Simulation summary

Within DFT (PBE), a sheet of WMoS2Se2 is found to have a VBM depth below vacuum of 5.5 eV. Within DFT (PBEsol), orthorhombic NiAg2Al5 (Pmm2) is found to have a maximum distance from Ag to its first-shell neighbors of 2.988 Å. V3Sb2 (R-3m) (-1% biaxial strain in the (0001) plane) was studied in DFT (PBE), where its density of states N(E) averaged over approximately EF ± 0.2 eV equals 0.839 states/eV per atom, its E_strain equals 3.249 meV atom⁻¹ and its average in-plane normal stress (+ tensile, − compressive) equals -2.903 GPa. Within PBE0, orthorhombic SrTiO3 (Amm2) is found to have a calculated E_gap of 4.1 eV. As measured, SrTiO3 (perovskite) has a band gap of 3.2 eV (approximate value). orthorhombic CoAg2Cu (Pmm2) ((001) biaxial strain, ε = +1.5%) was studied in EAM (force field), where its cell volume per atom equals 15 Å³/atom. Within DFT (PBE), TaWMo2Si8 (I-4m2) is found to have a lattice parameter a of 4.577 Å, a cell parameter along the c axis of 15.92 Å, a density of 7.781 g/cc, an average nearest-neighbor distance ⟨dNN⟩ of 2.636 Å, a min. Mo–1NN distance of 2.636 Å and a maximum distance from Mo to its first-shell neighbors of 2.669 Å. Within DFT (PBEsol), AlGaO3 (R3c) is found to have a lattice parameter a of 4.893 Å, a cell parameter along the c axis of 13.21 Å, a density of 5.264 g/cc, an average nearest-neighbor distance ⟨dNN⟩ of 1.886 Å, a min. O–1NN distance of 1.878 Å and a maximum distance from O to its first-shell neighbors of 2.093 Å. Within DFT (PBEsol), rhombohedral IrCo3GeSi3 (R3) (pressurized to 7.5 GPa) (remark: without LO-TO splitting) is found to have a highest Γ-point phonon frequency of 431 1/cm. Ta4Al3Ru (Im-3m) was studied in PET-OMat-S (machine-learned potential), where its ΔHf equals 0.0 eV atom⁻¹. GeSi3C3Sn (Cm) was studied in rSCAN, where its density of states N(E) averaged over approximately EF ± 0.2 eV equals 0.038 states/eV per atom. hexagonal BN (+1.8% shear, axes [1-100] and [11-20]) was studied in MS2, where its effective mass of electrons equals 0.55 m₀. Within DFT-LDA, trigonal Au3In4Sn2 (P-3m1) (+2.25% [0001] uniaxial strain, lateral dimensions fixed) is found to have a density of states N(E) averaged over approximately EF ± 0.2 eV of 0.392 states/eV per atom. rhombohedral Ga2InN3 (R3) was studied in r2SCAN meta-GGA, where its cell volume per atom equals 13 Å³/atom. Within vdW-DF-cx, orthorhombic Cs3Cl2Br (Immm) is found to have a softest optical mode frequency at q = 0 (negative if unstable) of 39.47 1/cm. In2GaP3 (Imm2) was studied in PET-MAD-S 1.6 (machine-learned potential), where its cell volume per atom equals 24 Å³/atom. orthorhombic LiNb2O5 (Cmcm) was studied in DFT-LDA, where its cell volume per atom equals 12 Å³/atom. α′-CoFe (pressurized to 3 GPa) was studied in DFT-LDA, where its density of states N(E) averaged over approximately EF ± 0.2 eV equals 0.938 states/eV per atom, its average vF equals 3.108 10⁵ m/s, its spin polarisation in the vicinity of the Fermi level equals -65.62 % and its maximum site-projected spin moment equals 2.515 Bohr magnetons. Experimentally, CoFe (Pm-3m) at ambient pressure has an ordered moment of 2.9 μB (for Fe). monoclinic Y2TaNbO8 (C2) was studied in DFT (PBEsol), where its polycrystalline shear wave velocity equals 3.313 km/s and its elastic-constant Debye temperature TD equals 480.3 K. Within DFT (PBE), Sr2CeWS6 (P4/mmm) (at 2 GPa) (remark: doubtful) is found to have a density of states N(E) averaged over approximately EF ± 0.2 eV of 0.448 states/eV per atom and a maximum site-projected spin moment of 0.166 Bohr magnetons. tetragonal H2O (I41/amd) was studied in SevenNet-l3i5+D3(BJ) (machine-learned potential), where its ΔHf equals -1.0 eV atom⁻¹. Experimentally, H2O (ice I (hexagonal), P63/mmc) has a formation enthalpy of -292.72 kJ/mol (273 K). tetragonal AuSb3 (P4/mmm) was studied in rSCAN (remark: doubtful), where its density of states N(E) averaged over approximately EF ± 0.2 eV equals 0.439 states/eV per atom and its average vF equals 10.68 10⁵ m/s. Within DFT (PBE), monoclinic HfTi3Si3Ge (Pm) (+3.6% (010) biaxial strain, out-of-plane dimension fixed) is found to have a calculated E_gap of 0.0 eV. Within PBE+SOC, rock-salt YSb (pressurized to 2 GPa) is found to have a density of states N(E) averaged over approximately EF ± 0.2 eV of 0.150 states/eV per atom and an average vF of 7.665 10⁵ m/s. Within Stillinger-Weber (force field), orthorhombic Zn4SSe2Te (Aem2) is found to have a bulk modulus K of 76 GPa. orthorhombic InFeNP (Pmm2) ((001) biaxial strain, ε = +1.5%) was studied in DFT (PBEsol), where its lattice parameter a equals 3.446 Å, its unit-cell parameter b equals 3.624 Å, its cell parameter along the c axis equals 4.903 Å, its density equals 5.848 g/cc, its average nearest-neighbor distance ⟨dNN⟩ equals 2.020 Å and its min. Fe–1NN distance equals 1.851 Å. Within r2SCAN meta-GGA, trigonal Cu2InGaO4 (P-3m1) (pressurized to 12 GPa) is found to have a calculated E_gap of 1.0 eV. Within PET-MAD-S 1.6 (machine-learned potential), cubic BaMg4La (F-43m) is found to have a GH of 18.41 GPa, a Young's modulus (Voigt–Reuss–Hill average) of 46.05 GPa, an elastic stiffness constant C11 of 54.79 GPa, an elastic stiffness constant C12 of 18.76 GPa and an elastic stiffness constant C44 of 18.68 GPa. An ultrathin sheet of HfZr2S6 (+0.75% in-plane uniaxial strain perpendicular to the shortest lattice vector) was studied in DFT (PBE), where its VBM depth below vacuum equals 6.3 eV. Within DFT (PBE), orthorhombic HfSi2O6 (C222) (pressurized to 12 GPa) is found to have a lattice parameter a of 5.060 Å, a unit-cell parameter b of 9.148 Å, a cell parameter along the c axis of 5.873 Å, a density of 4.039 g/cc, an average nearest-neighbor distance ⟨dNN⟩ of 1.629 Å and a min. Si–1NN distance of 1.583 Å. Within revPBE, tetragonal BaPbHf2O6 (P4/mmm) (pressurized to 5 GPa) is found to have an effective mass of electrons of 0.84 m₀. Within DFT-LDA, Ba2PdO3 (Immm) (-1.5% biaxial strain in the (001) plane) is found to have a cell volume per atom of 16 Å³/atom. Measurements on unstrained Ba2PdO3 (Immm) find a volume of 17.39 Å³/atom (diffraction). trigonal SnGeSSe3 (P3m1) was studied in PBE+D3(BJ), where its cell volume per atom equals 23 Å³/atom.